Computed values

Within r²SCAN+D3(BJ), AsCl5 (C2/m) (at 0.5 GPa) is found to have a theoretical E<sub>g</sub>^dir of 1.584 eV. Within r2SCAN meta-GGA, Ru<sub>2</sub>Al<sub>3</sub> (I4/mmm) (uniaxial strain ∥ [100]: -0.75%) (remark: doubtful: the average over energy may be far from the value at the Fermi level itself, and can even change the other way) is found to have a DOS near E<sub>F</sub> (about ±0.2 eV) of 0.234 states/eV per atom. Within HISS, Zr4O2SbS (P-6m2) (on the lattice of Zr4C2SbS) is found to have a theoretical band gap of 0.0 eV. Within TM, TiSe2 (P63/mmc) (remark: doubtful: it includes the strain energy of another functional's geometry) is found to have a ΔE<sub>f</sub> of -1.1 eV per atom. CaRhFeGe2 (I-4m2) was studied in AM05, where its DOS near E<sub>F</sub> (about ±0.2 eV) equals 0.632 states/eV per atom, its spin polarization near the Fermi level equals -40.53 % and its maximum atom-resolved spin moment equals 0.615 Bohr magnetons. GeSi<sub>5</sub> (P-3m1) (uniaxial strain ∥ [0001]: -2%) was studied in CHGNet 0.3.0 (machine-learned potential), where its total energy per atom referenced to zero strain equals 2.049 meV per atom and its uniaxial stress (tension positive) equals -1.539 GPa. Pd<sub>2</sub>Ni<sub>2</sub>SnGe (C2/m) was studied in DFT (PBEsol), where its shortest Sn nearest-neighbour distance equals 2.493 angstrom and its maximum distance from Sn to its first-shell neighbors equals 2.699 angstrom. Mn2CrS6 (C2/m) was studied in MACE-MPA-0 (machine-learned potential) (remark: doubtful: it includes the strain energy of another functional's geometry), where its ΔE<sub>f</sub> equals -0.5 eV per atom. Within AM05, Y<sub>5</sub>HfN<sub>6</sub> (C2/m) (at 10 gigapascals) is found to have a theoretical band gap of 0.0 eV. InSbS3 (Cmc21) was studied in r²SCAN+D3(BJ), where its harmonic average of the effective mass of holes over crystal directions equals 0.555 m_e. Ce2Pt4ZnSn3 (P-4m2) (-0.75% biaxial strain in the (110) plane) was studied in DFT (PBEsol), where its net magnetization equals 0.2 μB per atom. Within HSE06 hybrid DFT, Mn (manganese metal) (Fm-3m) (at 10 gigapascals) (remark: doubtful: it includes the strain energy of another functional's geometry) is found to have a ΔH relative to P63/mmc of -37.37 meV per atom. Pt<sub>8</sub>Zr (I4/mmm) was studied in DFT (PBEsol), where its bulk modulus B<sub>0</sub> equals 268 GPa. Within DFT (PBEsol), CaGe<sub>2</sub>S<sub>3</sub> (P-3m1) is found to have a Θ<sub>D</sub> (elastic) of 416.4 K. Zr<sub>2</sub>V<sub>2</sub>Ge<sub>3</sub> (C2/m) was studied in r2SCAN meta-GGA, where its density equals 7.001 g/cc, its average nearest-neighbor distance equals 2.588 angstrom, its lattice parameter a equals 10.31 angstrom, its b-axis length equals 3.627 angstrom, its lattice constant c equals 6.900 angstrom and its conventional unit-cell parameter β equals 112.6 degrees. Ba<sub>5</sub>Mg (Cmmm) was studied in r²SCAN+SOC, where its ΔE<sub>f</sub> equals 0.0 eV per atom. SmRuGe (P4/nmm) was studied in DFT (PBEsol), where its net magnetization equals 2.0 μB per atom. TiScBr6 (R-3) was studied in GAM, where its ΔE<sub>f</sub> equals -1.3 eV per atom. Within HSE06 hybrid DFT, Sr<sub>2</sub>NbN<sub>3</sub> (C2/c) (under biaxial strain of -1% in the (001) plane) is found to have a volume of 17 Å^3/atom. Within PBE0-1/3, Mg<sub>2</sub>AuInS<sub>4</sub> (I-42m) ((001) plane strained biaxially by +3%, remaining dimensions unchanged) is found to have a theoretical E<sub>g</sub>^dir of 3.290 eV. C8H6Se2 (P21/c) (at 1 GPa) was studied in GLLB-SC, where its harmonic average of the effective mass of holes over crystal directions equals 2.524 m_e. Within DFT (PBEsol), Ba<sub>3</sub>Sn<sub>5</sub> (Cmcm) is found to have a volume of 34 Å^3/atom. In experiments on it, the volume is 34.51 Å³/atom (diffraction). Within N12-SX, Fe7TlN2 (P4/mmm, #123) is found to have a net magnetization of 1.4 μB per atom. Ru3Ir3Co (Cm) (spins parallel) was studied in DFT (PBEsol), where its volume equals 13 Å^3/atom.